| crystal | space group | case | experimental value | functional | remark | result |
|---|---|---|---|---|---|---|
| rutile-type zirconium(IV) oxide | - | - | ZrO2 (monoclinic, P21/c): density 5.65 g/cm³; ZrO2 (phase not stated): cohesive energy 7.6 eV per atom | r2SCAN+rVV10 | - | theoretical density 5.33 g/cc; cohesive energy Ec 7.62 eV atom⁻¹ |
| rubidium ferrite | P2₁2₁2₁ | - | RbFeO2 (Pbca): volume 16.86 Å³/atom (298 K, diffraction) | r2SCAN+U | - | cell volume per atom 16.9 Å³/atom |
| Ni₆PbO₈ | Fm3̄m | - | - | r2SCAN+U | - | elastic shear modulus 85 GPa; E 216 GPa |
| Ga₅Ca₄As | Immm | - | - | DFT (r2SCAN) | - | cell volume per atom 23.8 Å³/atom |
| FeCuTmSrO₅ (102) | P4mm | - | - | r2SCAN+U | - | surface energy γ 1.10 J/m² |
| Ba2Au(PO4)2 | C2/m | - | - | DFT (r2SCAN) | - | theoretical density 5.05 g/cc; E_hull (compound itself excluded from the hull) 38 meV atom⁻¹; cohesive energy Ec 5.38 eV atom⁻¹ |
| Cu₆LuO₈ | Pm3̄ | - | - | r2SCAN+U | the magnetic order is undecided | maximum local moment m_max 0.58 μB; spontaneous magnetization 0.00 T; magnitude of the spin polarization at the Fermi level 0.00 %; lowest energy among non-FM spin configurations, referenced to FM -26 meV per magnetic atom |
| Ru₄CrSc₃Hg₆Ba₂O₂₄ | R3̄ | - | - | r2SCAN+rVV10 | - | bulk modulus B0 185 GPa |
| Li2IrSe6 | P21/c | no spin | - | DFT (r2SCAN) | - | cell volume per atom 20.3 Å³/atom |
| Sr3MnO4 | Pca21 | - | - | DFT (r2SCAN) | - | bulk modulus B0 90 GPa |
| KMoO2 | R-3m | - | - | r2SCAN+U | - | maximum local moment m_max 1.78 μB; spontaneous magnetization 0.00 T; lowest energy among non-FM spin configurations, referenced to FM -61 meV per magnetic atom |
| Zn₄PF₅ | P2 | - | - | r2SCAN+rVV10 | - | theoretical density 4.87 g/cc; E_hull (compound itself excluded from the hull) 37 meV atom⁻¹; cohesive energy Ec 3.46 eV atom⁻¹ |
| Fe₅V₁₂B₂ | P4/mbm | - | - | DFT (r2SCAN) | - | E_f -0.22 eV atom⁻¹ |
| HfAl₂CaO₆ | I4₁/a | - | - | DFT (r2SCAN) | - | cell volume per atom 11.1 Å³/atom |
| SbB₂O₂F₅ | P1̄ | - | - | r2SCAN+rVV10 | - | computed VBM–CBM gap 5.67 eV |
| Mg3Mn2N4 | P2/m | - | - | DFT (r2SCAN) | - | cell volume per atom 11.3 Å³/atom |
| VBO4 | I41/amd | - | - | DFT (r2SCAN) | - | elastic shear modulus 180 GPa; E 445 GPa |
| Ru₂Mg₃ | P4₁32 | - | volume 16.63 Å³/atom (diffraction) | DFT (r2SCAN) | - | cell volume per atom 16.5 Å³/atom |
| Cd₅Cs₂Te₆ | P4̄m2 | - | - | HSEsol | - | cell volume per atom 37.9 Å³/atom |
| Co₃Th | R3̄m | - | - | DFT (r2SCAN) | the magnetic order is undecided | maximum local moment m_max 1.55 μB; spontaneous magnetization 0.64 T; magnitude of the spin polarization at the Fermi level 34 %; lowest energy among non-FM spin configurations, referenced to FM 2 meV per magnetic atom |
| Mn3GaAl5 | P4/nmm | - | - | DFT (r2SCAN) | - | cell volume per atom 14.3 Å³/atom |
| Be₇B₂C₃ | R3m | - | - | DFT (r2SCAN) | - | E_f -0.17 eV atom⁻¹ |
| Ni₉Ge | P4/mmm | - | - | DFT (r2SCAN) | the magnetic order is undecided | maximum local moment m_max 0.83 μB; spontaneous magnetization 0.00 T; magnitude of the spin polarization at the Fermi level 0.00 %; lowest energy among non-FM spin configurations, referenced to FM -2 meV per magnetic atom |
| BiSn₂Al | R3m | - | - | r2SCAN+rVV10 | - | computed VBM–CBM gap 0.00 eV |